InAl2SbAs2 [Imm2, no. 44] / PET-OMat-S (machine-learned potential) / cell volume per atom 27.5 A^3/atom
MgCdZnO3 [Cm], +1.5% biaxial strain in the (001) plane / r²SCAN / cell volume per atom 13.4 A^3/atom
magnesium cadmium zinc selenide (MgCdZnSe3) [P3m1, no. 156] / r²SCAN / cell volume per atom 25.9 A^3/atom
2H-WSe2 [P6_3/mmc, no. 194] / r²SCAN+D3(BJ) / cell volume per atom 20.5 A^3/atom [experimental value: volume = 20.26 Å³/atom (diffraction)]
lithium vanadium oxide (LiVO2) [R-3m, no. 166], -3% uniaxial deformation along [0001] / PET-OMAD-S (machine-learned potential) / cell volume per atom 8.0 A^3/atom
ordered In0.5Ga0.25Al0.25N [I-42m, no. 121] / PBE / cell volume per atom 13.5 A^3/atom
CaMg9Co2 intermetallic [P6/mmm, no. 191] / PBEsol / cell volume per atom 22.0 A^3/atom
calcium titanium tin oxide (Ca2TiSnO6) [Pmm2, no. 25] / rigid-ion Morse (force field) (remark: doubtful) / cell volume per atom 12.2 A^3/atom
tantalum niobium oxide (TaNbO5) [P2/m, no. 10] / PBEsol / cell volume per atom 17.3 A^3/atom
titanium molybdenum nitride (Ti5MoN6) [C2/m, no. 12], -1.2% uniaxial deformation along [001] / PET-MAD-S 1.6 (machine-learned potential) / cell volume per atom 9.5 A^3/atom
magnesium cadmium sulfide (MgCd2S3) [P6_3mc, no. 186], (10-10) biaxial strain, ε = +1% / PBE / cell volume per atom 25.3 A^3/atom
TiSiC2 [P3m1] / PBEsol / cell volume per atom 11.6 A^3/atom